Ti2AlC MAX phase (space group P63/mmc) by rVV10 => total magnetic moment per atom 0.00 μB/atom
chalcopyrite ZnGeP2 (space group I-42d) by vdW-DF3-opt2 (remark: without LO-TO splitting) => highest Γ-point phonon frequency 380 cm⁻¹ [experiment: highest zone-centre phonon = 399 cm⁻¹ (optical phonon spectroscopy)]
tetragonal KO2 by DFT (PBE) => formation energy from the elements -0.87 eV per atom [experiment: formation enthalpy = -284.93 kJ/mol (298 K)]
double perovskite Ba2MgWO6 (space group Fm-3m) by DFT (PBEsol) (remark: of the electrons alone, at long wavelengths) => real part of the refractive index 2.15, Δn 0.000
rock-salt MgS by DFT (PBE) => bulk modulus 74 GPa [experiment: bulk modulus = 78.9 GPa]
perovskite BaZrS3 by revPBE+D3 => electronic contribution to the dielectric constant 9.51
chalcopyrite MgSiP2 (space group I-42d), on the r2SCAN structure by QSGW with the vertex => computed bandgap energy 2.38 eV [experiment: band gap = 2.34 eV (chalcopyrite, UV-vis-NIR transmittance)]
Heusler Rh2MnGe by DFT (PBEsol) => formation energy from the elements -0.42 eV per atom
Be2C (space group Fm-3m) by AM05 => volume 6.7 Å3/atom [experiment: volume = 6.77 Å³/atom (diffraction)]
hP12-WB2 (space group P63/mmc) by vdW-DF3-opt2 => formation energy from the elements -0.34 eV per atom
thenardite (Na2SO4) by DFT-LDA => volume 11.8 Å3/atom [experiment: volume = 12.67 Å³/atom (diffraction)]
cubic GaP, on the r2SCAN structure by G0W0@HSE06 => computed E_g (direct) 3.06 eV [experiment: smallest direct gap = 2.77 eV (298 K, spectroscopic ellipsometry)]